First-principles data

crystal & symmetry & case & functional & remark & result & experiment \\
\hline
Sc4PdNi2Cu & R-3m & +1% biaxial strain in the (10-10) plane & GAM & - & volume per atom 18 Å³ per atom & - \\
HfReSi & P$\bar{6}$2m & in the TaReSi lattice & r2SCAN & - & intrinsic resistivity at 300 K 37 uOhm cm & - \\
ZrSe2 & R-3m & +0.75% biaxial strain in the (0001) plane & r²SCAN+D3(BJ) & - & strain energy per atom 1.171 meV atom⁻¹; direction-averaged in-plane stress σ$_{ip}$ (positive for tension) 0.981 GPa & - \\
LaInSe2 & Pmn21 & - & RS-DDH+SOC & - & calculated lowest direct bandgap 1.544 eV & - \\
TiTa & P4/mmm & - & r2SCAN & - & volume per atom 17 Å³ per atom & - \\
InGaAl2N4 & I-4 & - & CHGNet 0.3.0 (machine-learned potential) & - & volume per atom 12 Å³ per atom & - \\
B$_4$P$_2$AsSb & Amm2 & 2.5 GPa & HSE12 & - & calculated lowest direct bandgap 1.620 eV & - \\
FeNi$_2$Te$_4$ & C2/m & - & HSE06 & - & volume per atom 20 Å³ per atom & - \\
Co2NiRu5 & I4/mmm & - & PBEsol & - & formation energy from the elements 0.2 eV per atom & - \\
Mg2LaHgP3 & P63/mmc & +1.2% uniaxial strain along [11-20] & PBEsol & - & strain energy per atom 0.728 meV atom⁻¹; applied uniaxial stress (σ > 0 for tension) 1.073 GPa & - \\
pyrite-type silica & Pa$\bar{3}$ & 3 GPa & PBEsol & without LO-TO splitting & highest Γ-point phonon frequency 814 cm-1 & SiO2 (P42/mnm) at ambient pressure: highest zone-centre phonon 966.2 cm⁻¹ (Raman) \\
Zr$_2$ZnAl & P4/mmm & - & optPBE-vdW & - & formation energy from the elements -0.4 eV per atom & - \\